Calculated properties

We ran MACE-MPA-0 (machine-learned potential) on Mg3Tm [Pm-3m] and found that its formation energy is -0.04 eV/atom. When the (11-20) surface of LiInO2 [R-3m] (4.8 Å film) is calculated with PBE0@PBE, the electron affinity is 3.29 eV. We ran r²SCAN on NaNO2 [Imm2] and found that its volume is 12.8 Å³/atom. As measured, NaNO2 (Imm2) has a volume of 13.00 Å³/atom (30 K, diffraction). When the (11-20) facet of ordered ZnS0.5Se0.5 [P3m1] (3.9 Å film) is calculated with HSE06@PBE, the electron affinity is 2.89 eV. We ran GGA-PBE on the (111) surface of bcc Fe [Im-3m] (8.1 Å film) and found that its work function is 3.95 eV. Experiment gives the (111) surface of Fe (Im-3m) a work function of 4.81 eV (bcc, single crystal, (111) face, photoemission). When the (11-20) facet of WC-type VN (6.8 Å film) is calculated with GGA-PBE, the work function is 4.07 eV. Experimentally, VN (Fm-3m) has a work function of 3.56 eV. When a neutral S-on-Se antisite defect in a sheet of HfSSe (under +2.4% of biaxial strain in its plane, 36-atom cell) is calculated with GGA-PBE (remark: doubtful), the electron affinity is 4.95 eV. We ran GGA-PBE on SiGe [Pm] and found that its mean distance from Ge to its 4 nearest neighbours is 2.442 Å.